Al5PAs4 (No. 160) was studied in PET-MAD-S 1.6 (machine-learned potential), where its single-crystal elastic constant C44 equals 35.81 GPa. Within optB88-vdW, the (100) face of zirconium titanate (ZrTiO4) (No. 31) (3.9 Å film) is found to have a calculated minimum direct band gap of 4.241 eV. In experiments on bulk ZrTiO4 (alloy, Pbcn), the band gap is 3.65 eV (diffuse reflectance at room temperature). Within EAM (force field), Co2PtAl (Pmmm) is found to have a G_VRH of 53.35 GPa, an isotropic Young's modulus in the Voigt–Reuss–Hill (VRH) scheme of 144.8 GPa, a Hill-averaged Poisson ratio of 0.357, a polycrystalline P-wave velocity of 4.734 km s⁻¹, a polycrystalline shear wave velocity of 2.231 km s⁻¹ and a θD from elastic constants of 316.6 K. nickelous oxide (NiO) (No. 166) was studied in PBEsol+U, where its largest single-site spin moment (m_max) equals 1.674 μ_B. In experiments on NiO (R-3m), the ordered moment is 2 μB (rhombohedral, for Ni, neutron diffraction). A Fe dopant on a Ni site (Fe_Ni) in CoPt2NiAl4 (No. 38) (under +1.5% of biaxial strain in the (001) plane (on the ordered crystal's own axes), 1 in 4) was studied in DFT-PBEsol, where its unit-cell edge length a equals 4.331 Å, its b-axis length equals 5.698 Å, its length of lattice vector c equals 8.537 Å, its average bond length at the dopant site (14 nearest neighbors) equals 2.728 Å and its relative variation of the volume per atom equals -0.196 %. Within DFT-PBEsol, a CdPb(11-20) slab (No. 187) (6.8 Å film) is found to have a mean distance to the closest neighbouring atom of 2.999 Å, a slab thickness between the outermost nuclei of 4.710 Å and a minimum interatomic distance of 2.888 Å. Cu2ScInW4O16 (C2) was studied in DFT-PBEsol, where its mass density equals 7.758 g/cc, its mean distance to the closest neighbouring atom equals 1.897 Å, its unit-cell edge length a equals 9.521 Å, its b-axis length equals 11.57 Å, its length of lattice vector c equals 4.968 Å and its cell angle beta (conventional cell) equals 91.38 deg. The (111) surface of Ag (Fm-3m) (7.2 Å film) was studied in DFT-PBE, where its E_surf equals 0.79 J m-2. As measured, Ag (Fm-3m) has a mean surface energy of 1.14 J/m² (crystal-vapor). a TaW(010) slab (No. 67) (6.9 Å film) was studied in DFT (LDA), where its average DOS within approximately ±0.2 eV of the Fermi level equals 1.015 states/eV per atom. Within MACE-MPA-0 (machine-learned potential), C54 TiGe2 (Fddd) is found to have a heat of formation of -0.43 eV atom⁻¹. Within DFT-PBEsol, the (0001) surface of corundum-type In2O3 (R-3c) (7.3 Å film) is found to have an E_surf of 1.14 J m-2. Within DFT-PBE, Au substituting for Pd in Pd (Fm-3m) (1 in 27) is found to have a substitutional energy of -0.17 eV. Within DFT-r2SCAN, the (110) surface of LuAuSn (F-43m) (9.4 Å film) (remark: doubtful: it includes the strain energy of another functional's geometry) is found to have an E_surf of 1.37 J m-2. Within HSE06@PBE, Mg2Zn3CdO6 (No. 8) is found to have a calculated VBM–CBM gap of 2.67 eV. Within DFT-PBEsol, a PbCdSSe(11-20) slab (No. 160) (8.0 Å film) is found to have an E_vac − E_VBM of 4.97 eV. A neutral C interstitial (C_i) in SnSi5C6 (No. 8) (24-atom cell) was studied in GFN1-xTB (tight binding), where its calculated largest gap near EF equals 1.125 eV and its calculated E_LUMO − E_HOMO equals 0.289 eV.